Simulation summary

crystal	space group	system	theory	remark	result	experiment
Ge3C	P3m1	-	r2SCAN	-	electronic DOS in a window of about ±0.2 eV centered on the Fermi energy 0.134 states/eV per atom	-
MoW3SSe7	#156	-1% biaxial strain in the (0001) plane	rev-vdW-DF2	-	atomic volume 20 Å3/atom	-
ZrI5	Cmcm	-	r2SCAN+SOC	-	electronic DOS in a window of about ±0.4 eV centered on the Fermi energy 0.452 states/eV per atom	-
TiZrBa2O6	#123	-	GW (G0W0 from PBE)	-	calculated smallest valence-to-conduction band gap at the same k-point 3.326 eV	-
TiZrN2	#123	-	PBEsol	-	length of lattice vector a 3.122 Å; lattice parameter c 4.394 Å; theoretical density 6.477 g/cc; mean nearest-neighbor separation 2.197 Å; shortest Zr–neighbor distance in the first coordination shell 2.197 Å; distance from zirconium to the furthest atom in its first coordination sphere 2.208 Å	-
Ni9Fe2Mn	#123	+0.5% biaxial strain in the (001) plane	WC	-	electronic DOS in a window of about ±0.4 eV centered on the Fermi energy 0.788 states/eV per atom; spin polarization near the Fermi level -35.73 %; largest atomic spin magnetic moment 3.296 μ_B	-
barium disulfide	#139	-	MACE-MPA-0+D3(BJ) (machine-learned potential)	doubtful: it relaxed to a cell whose proportions differ from the given one's by over 8%; without LO-TO splitting	maximum zone-center phonon frequency (no LO-TO splitting) 517 cm-1	BaS2 (C2/c): highest zone-centre phonon 474 cm⁻¹ (nanostructure, Raman)
Tl3SbTe3	#160	+4.5% shear strain between [0001] and [11-20]	PBEsol	-	strain energy E_s 2.008 meV per atom; shearing stress 0.427 GPa	-
IrScSi3	#107	-	PBEsol	-	atomic volume 16 Å3/atom	-
titania	#152	-	PBEsol	-	incompressibility 35 GPa	TiO2 (tetragonal): bulk modulus 210.2 GPa (single crystal, 293 K, Reuss value from single-crystal elastic constants)
B2 NiSi	Pm-3m	-	PET-OMat-S (machine-learned potential)	-	polycrystalline shear modulus in the Voigt-Reuss-Hill approximation 10.51 GPa; polycrystalline Young's modulus (Hill) 30.90 GPa; single-crystal elastic constant C11 172.0 GPa; single-crystal elastic constant C12 171.3 GPa; single-crystal elastic constant C44 33.46 GPa; Poisson's ratio ν_H in the Hill approximation 0.470	NiSi (Pnma): Young's modulus 132 GPa (average for polycrystalline thin film)
Ti3ZrSi3Ge	#6	-1.5% biaxial strain in the (001) plane	PBEsol	-	length of lattice vector a 5.016 Å; b 3.586 Å; lattice parameter c 7.223 Å; theoretical density 5.325 g/cc; mean nearest-neighbor separation 2.486 Å; shortest Zr–neighbor distance in the first coordination shell 2.593 Å	-